When the manganese chromium iodide Mn₂CrI₇ in C2 is calculated with r2SCAN+U, the largest atomic moment is 4.52 μB, the magnetisation is 0.36 T and the lead of parallel spins over the best other order is 5.4 meV per magnetic atom.
We ran PBE+U on potassium chromium trifluoride in P3₁21 and found that its net magnetic moment is 0.80 μB/atom.
When Cu2HfCl4F2 in Fmmm is calculated with r2SCAN, the density is 3.69 g/cm³, the energy above competing phases is 69 meV/atom and the cohesive energy is 4.26 eV/atom.
We ran r2SCAN+U on Co4O5 in C2/m and found that its density is 5.62 g/cm³ and its energy above competing phases is 219 meV/atom.
We ran r2SCAN+U+rVV10 on the rubidium cobalt iodide Rb₂CoI₄ in I4̄2m and found that its formation energy is -1.09 eV/atom.
When the cesium chromium telluride CsCrTe₂ in R3̄m is calculated with PBE, the largest atomic moment is 3.13 μB, the magnetisation is 0.00 T and the lead of parallel spins over the best other order is -1 meV per magnetic atom.
We ran r2SCANh on the lanthanum copper sulfide LaCuS₂ in P2₁/c and found that its formation energy is -1.76 eV/atom.
When the tantalum nitride Ta₃N₂ in Cmcm is calculated with r2SCAN, the net magnetic moment is 0.00 μB/atom.
We ran r2SCAN+rVV10 on H₃₀Si₁₄C₆O₂₅ in P1 and found that its net magnetic moment is 0.00 μB/atom.
We ran r2SCAN on thoria in Fm3̄m and found that its volume is 14.7 Å³/atom. When it is measured, the volume is 14.63 Å³/atom (diffraction).
We ran r2SCAN on Sc3Co4As4 in Immm and found that its volume is 14.6 Å³/atom.
When the sodium copper manganese selenide NaCuMnSe₂ in P6₃mc is calculated with r2SCAN, the formation energy is -0.84 eV/atom.
When C6H4O4S2 in P1 is calculated with r2SCAN+D4, the theoretical band gap is 2.65 eV.
We ran r2SCAN on Fe2(NH3)2S3 in R32 and found that its largest atomic moment is 3.34 μB, its magnetisation is 0.00 T and its lead of parallel spins over the best other order is -542 meV per magnetic atom.
When the cesium mercury fluoride CsHgF₃ in P4/mmm is calculated with r2SCAN, the net magnetic moment is 0.00 μB/atom.
We ran r2SCAN on bismuth chromite in R3c and found that its volume is 11.9 Å³/atom. Measurements on BiCrO3 (C2/c) find a volume of 11.77 Å³/atom (50 K, diffraction).
We ran r2SCAN on Y2FePt3 in R-3m and found that its volume is 18.2 Å³/atom.
When the strontium magnesium rhenium oxide Sr₂MgReO₆ in C2/m is calculated with PBE, the largest atomic moment is 0.44 μB, the magnetisation is 0.09 T, the size of the spin polarisation at Fermi level is 95 % and the lead of parallel spins over the best other order is 14 meV per magnetic atom.
We ran r2SCAN+rVV10 on the potassium nickel phosphide KNi₂P₂ in P4/mmm and found that its theoretical band gap is 0.00 eV.
We ran r2SCAN+U on the sodium chromium fluoride NaCr₂F₆ in P2₁ and found that its largest altermagnetic splitting is 0.00 eV, its mean altermagnetic splitting is 0.001 eV and its lead of the best altermagnetic order over the best other is 1.4 meV per magnetic atom.
We ran r2SCAN+rVV10 on the zinc indium gallium sulfide ZnInGaS₄ in P3m1 and found that its density is 4.16 g/cm³, its energy above competing phases is 105 meV/atom and its cohesive energy is 3.57 eV/atom.
We ran RPBE on the lithium cobalt oxide Li₄CoO₄ in Cmcm (compare: mixture) and found that its volume in RPBE is 10.40 Å³ per atom, its formation energy in RPBE is -1.481 eV per atom and its largest moment on an atom in RPBE is 2.85 μB.
When Mg₈Zr₂As₃Se₇ in R3m (treated as non-magnetic) is calculated with r2SCAN+rVV10, the volume is 20.3 Å³/atom.
We ran r2SCAN on LiBrF₄ in P1̄ and found that its formation energy is -1.66 eV/atom.
When CaGaGeH in P3m1 is calculated with r2SCANh, the volume is 17.4 Å³/atom. Experiment gives CaGaGeH (P3m1) a volume of 17.90 Å³/atom (diffraction).
When LaI3 in P63/m is calculated with r2SCAN, the volume is 41.1 Å³/atom.
When ZnHf(BO3)2 in P-31c is calculated with PBE, the volume is 10.2 Å³/atom.
We ran PBE0 on Ti₂O₃F₂ in Cmmm and found that its band gap by PBE0 is 5.02 eV.
We ran r2SCAN on LiSn intermetallic in P6₂ and found that its density is 4.38 g/cm³, its energy above competing phases is 98 meV/atom, its cohesive energy is 2.65 eV/atom and its states at Fermi level is 0.04 per eV per atom.
We ran r2SCAN on the rubidium gold antimonide Rb₃Au₃Sb₂ in R3̄m and found that its volume is 33.8 Å³/atom. In experiments on Rb3Au3Sb2 (R-3m), the volume is 32.49 Å³/atom (diffraction).
When the magnesium titanium oxide MgTi₂O₄ in I4₁/a (bands: r2scan, kelvin: 600) is calculated with r2SCAN+DMFT on the frontier bands at 600 K, the instantaneous local moment along one axis by DMFT on the frontier bands is 1 μB.
We ran GW (G₀W₀@r2SCAN) on ScTaPt₂Sn₂ intermetallic in I4̄2d (start: r²SCAN) and found that its theoretical band gap is 1.47 eV.